First-principles data

According to LDA, TaMoSe₄ (P6̄m2) (ε_biax = +2.4% in the (0001) plane, all other strains zero) has a density of states N(E) averaged over approximately EF ± 0.2 eV of 0.450 states/eV per atom, an energy relative to the unstrained structure of 16.73 meV/atom and an avg. in-plane stress (+ = tension) of 5.290 GPa. According to PBE+D3, ordered Sn₀.₅Si₀.₅C (P4̄m2) (ε_biax = +3% in the (110) plane, all other strains zero) (remark: doubtful) has a computed band gap of 0.93 eV. At the PBEsol level, scandium monogermanide (Cmcm) shows a volume per atom of 18.6 Å³ per atom. According to PBE, Al₂NP (R3m) has a ΔEf of -0.66 eV per atom. According to PBE, B2 cobalt aluminide (remark: doubtful) has a ⟨vF⟩ of 3.175 10⁵ m/s. At the PBEsol level, Hf₃N₂O₃ (Cmcm) shows a hole effective mass (harmonic mean over directions) of 0.899 m_0. According to rSCAN, Ni2CuIn3 (Cmmm) has a computed band gap of 0.00 eV. According to HSE06, 3C-silicon carbide ([110] axis strained uniaxially by +0.75%) has a computed minimum direct band gap of 5.688 eV. When unstrained SiC (3C, F-43m) is measured, the smallest direct gap is 6.0 eV (298 K). According to PBE, B2 CoFe (Pm3̄m) (+2% (001) biaxial strain) (remark: without LO-TO splitting) has a top zone-centre optical mode of 233 1/cm. According to LDA, Pb₂GeSe₃ (P3̄m1) has a volume per atom of 24.9 Å³ per atom. At the r²SCAN+D3(BJ) level, ordered Ga₀.₈₇₅Al₀.₁₂₅P₀.₂₅As₀.₇₅ (R3) shows a volume per atom of 20.1 Å³ per atom. According to PBEsol, W3Ta3PtAg (Pmmm) has a density of states N(E) averaged over approximately EF ± 0.2 eV of 0.815 states/eV per atom, a Voigt–Reuss–Hill shear modulus of 75.92 GPa, a VRH-averaged elastic modulus E of 207.3 GPa, a Poisson's ratio (Voigt–Reuss–Hill average) of 0.365, a polycrystalline P-wave velocity of 4.484 km s⁻¹ and a polycrystalline shear wave velocity of 2.068 km s⁻¹. At the PBE level, PtFe (Pm3̄m) (remark: not the ground state) shows a volume per atom of 14.3 Å³ per atom. When PtFe (P4/mmm) is measured, the volume is 13.80 Å³/atom (diffraction). According to LDA, AlB₃N₂P₂ (P3m1) (remark: doubtful: it includes the strain energy of another functional's geometry) has a ΔEf of -0.19 eV per atom. According to MACE-MPA-0 (machine-learned potential), octalithium plumbate (R3̄) (ε_biax = -3% in the (112̄0) plane, all other strains zero) has an energy relative to the unstrained structure of 11.83 meV/atom and an avg. in-plane stress (+ = tension) of -7.112 GPa. According to LDA, selenium (Pmc2₁) (4.5 GPa) (remark: doubtful) has a volume per atom of 21.2 Å³ per atom. In the lab, Se (P21/c) at ambient pressure shows a volume of 30.28 Å³/atom (diffraction). At the HSE06@PBE level, ZrGeSi₄N₈ (Pm) shows a computed band gap of 3.89 eV. At the TPSS level, SnGeSi14 (P-4m2) shows an electron band mass of 0.27 m_0. At the PBE0 level, berthierite (FeSb₂S₄) shows a computed minimum direct band gap of 2.708 eV. At the PBE level, Cs₂CuAsBr₆ (Fm3̄m) shows a volume per atom of 31.7 Å³ per atom. At the PET-MAD-S 1.6+D3(BJ) (machine-learned potential) level, rhombohedral indium monoselenide (+0.5% (0001) biaxial strain) shows a volume per atom of 29.4 Å³ per atom. At the PBE level, RbCuTe (P4/nmm) (-0.5% (001) biaxial strain) shows an energy relative to the unstrained structure of 0.225 meV/atom and an avg. in-plane stress (+ = tension) of -0.209 GPa. According to PBE, GaAl₂N₃ (P3̄m1) (-1.2% (0001) biaxial strain) has a volume per atom of 8.7 Å³ per atom. At the PBEsol level, MgCdZnTe₃ (P3m1) (ε_biax = +1% in the (0001) plane, all other strains zero) shows an electron band mass of 0.09 m_0. At the SevenNet-0 (machine-learned potential) level, ordered GeS₀.₅Se₁.₅ (C2) shows a lowest optical phonon frequency at Γ (imaginary shown as negative) of 43.47 1/cm. At the GFN1-xTB (tight binding) level, PtNbS2Se2 (P3m1) (remark: doubtful: it relaxed to a cell whose proportions differ from the given one's by over 8%; without LO-TO splitting) shows a top zone-centre optical mode of 260 1/cm. At the SevenNet-l3i5 (machine-learned potential) level, rutile tin dioxide (P4₂/mnm) shows a lowest optical phonon frequency at Γ (imaginary shown as negative) of 111.9 1/cm. At the PBE level, C3Si (R3m) shows a mass density of 3.253 g/cm3, an average distance from each atom to its closest neighbor of 1.648 Å, a unit-cell parameter a of 2.838 Å, a cell parameter along the c axis of 14.08 Å and an average nearest-neighbor distance at the 4-coordinate C site of 1.723 Å. According to PET-OMAD-S (machine-learned potential), CuTaSe₃ (Amm2) has a ΔEf of -0.27 eV per atom. At the revPBE level, theta-alumina (+1.5% (001) biaxial strain) shows a computed band gap of 4.38 eV. In experiments on unstrained Al2O3 (θ, C2/m), the band gap is 7.4 eV. At the EAM (force field) level, Ag₈Cu₇Al (P3m1) ([112̄0] axis strained uniaxially by +1.5%) shows an energy relative to the unstrained structure of 0.887 meV/atom and a stress along the uniaxial loading direction (positive for tension) of 1.207 GPa. According to PBE, Na2CuNbO4 (P-6m2) (at 3 GPa) has a volume per atom of 13.1 Å³ per atom.